Simulation summary

Fe4PtPdNi2 (Pmm2, no. 25) / EAM (force field) / bulk modulus 155 GPa
IrCuF8 (Imm2, no. 44) / PBEsol / largest spin moment on one atom 1.231 μB
AuCuSn2 (P3m1, no. 156), under uniaxial strain of -1% in the [0001] direction / LDA / volume 19.8 Å³/atom
HfTaC2 (Cm, no. 8) / r²SCAN+rVV10 (remark: doubtful: it includes the strain energy of another functional's geometry) / energy of formation -1.00 eV/atom
ordered PbSnI3.5Br0.5, 2D sheet, +4% in-plane biaxial strain / PBEsol (remark: doubtful) / electron affinity 4.23 eV
spinel CdCr2S4, ε_biax = -1% in the (001) plane / r2SCAN / largest spin moment on one atom 2.795 μB / energy relative to the unstrained cell 1.236 meV/atom / mean in-plane stress, positive in tension -1.024 GPa; vs lab value: unstrained CdCr2S4 (normal cubic spinel, Fd-3m): ordered moment = 3 μB (single crystal, for Cr, 2 K, SQUID magnetometry)
Ti3VO8 (Cmmm), -1.2% biaxial strain in the (001) plane / PBEsol / theoretical band gap 0.00 eV
β-Ga2O3 (C2/m, no. 12), (001) biaxial strain, ε_∥ = +4.5%, ε_⊥ = 0 / PBE0@PBE / theoretical band gap 3.85 eV; vs lab value: unstrained Ga2O3 (monoclinic, C2/m): band gap = 4.9 eV
B2 W0.5Mo0.5 / r2SCAN / transverse speed of sound in a polycrystal 3.132 km/s / elastic Debye temperature 414.4 K
HgO (P3121) / PBE / theoretical band gap 1.40 eV; vs lab value: HgO (Pnma): band gap = 2.19 eV (powder, photoconductivity)
ordered Ba0.5Sr0.5HfO3 (P4/nbm, no. 125) / LDA / mean electron mass 0.54 m_e
HfRuSi (F-43m, no. 216) / PBEsol / bulk modulus 167 GPa
ordered MnS0.5Se0.5 (C222, no. 21) / PBE / energy of formation -0.57 eV/atom
CaZnO2 (Cmmm, no. 65) / MACE-MPA-0 (machine-learned potential) / shear modulus (Hill average) 15.31 GPa / Young's modulus (Hill average) 43.28 GPa / Poisson's ratio (Hill average) 0.413 / longitudinal speed of sound in a polycrystal 5.339 km/s / transverse speed of sound in a polycrystal 2.052 km/s / elastic Debye temperature 276.8 K
Li3Al2 (R-3m, no. 166), ε_biax = +1% in the (0001) plane / SCAN / theoretical band gap 0.00 eV
InScO3 (R3c, no. 161) / PBE / volume 12.6 Å³/atom
TiRu3Al2 (P-3m1, no. 164) / PET-OMat-S (machine-learned potential) (remark: without LO-TO splitting) / top optical phonon 317 cm-1
rutile-type ZrO2 / PBEsol / volume 12.7 Å³/atom; vs lab value: ZrO2 (P21/c): volume = 11.73 Å³/atom (298 K, diffraction)
Tl3SbTe3 (R3m, no. 160) / PW91 / hole mass (harmonic mean over directions) 0.785 m_e
WSi2 (Fm-3m, no. 225) / LDA / energy of formation 0.48 eV/atom; vs lab value: WSi2 (I4/mmm): formation enthalpy = -91.8 kJ/mol
Sr2MnVO6 (Fm-3m, no. 225) / TPSS (remark: doubtful: it includes the strain energy of another functional's geometry) / energy of formation -2.60 eV/atom
LaTiAl2O6 (P4/mmm, no. 123) / PBE / density 5.423 g/cm³ / mean distance to the nearest neighbour 1.991 Å / lattice constant a 3.739 Å / lattice constant c 7.374 Å / mean distance from the Ti site to its 12 nearest neighbours 2.587 Å
AlN, under uniaxial strain of +1.2% in the [0001] direction / PBEsol / lattice constant a 3.106 Å / lattice constant c 5.043 Å / density 3.230 g/cm³ / mean distance to the nearest neighbour 1.894 Å / shortest distance from Al to its first shell of neighbours 1.894 Å / longest distance from Al to its first shell of neighbours 1.913 Å; vs lab value: unstrained AlN (P63mc): a = 3.111, c = 4.98 Å; unstrained AlN (wurtzite, P63mc): density = 3.26 g/cm³ (300 K)
ordered Mg0.5Zn0.5O (P3m1, no. 156), (10-10) biaxial strain, ε_∥ = +2%, ε_⊥ = 0 / PBE+D3 / mean electron mass 0.24 m_e